DFT results

Q: What does DFT-PBE give for Mg2Pb3Se5 (I4/mmm, tetragonal) (ε = +1.6% along [100], all other strain components zero)?
A: The calculated direct gap Eg,dir is 0.761 eV.

Q: What does PW91 give for InGaN2 (R3m, rhombohedral) (uniaxially strained by -1% along [0001])?
A: The calculated direct gap Eg,dir is 0.383 eV.
Experiment gives In0.5Ga0.5N (alloy, wurtzite, P63mc) a band gap of 1.75 eV (film, 295 K, optical absorption).

Task: estimate the SCAN result for NaYF4 (R-3m) (on the lattice of NaScF4).
Answer: calculated direct gap Eg,dir 7.704 eV

Q: What does B3LYP give for zinc-blende GaSb (F-43m, cubic)?
A: The calculated direct gap Eg,dir is 0.979 eV.
Measurements on it find a band gap of 0.67 eV (zincblende, 300 K).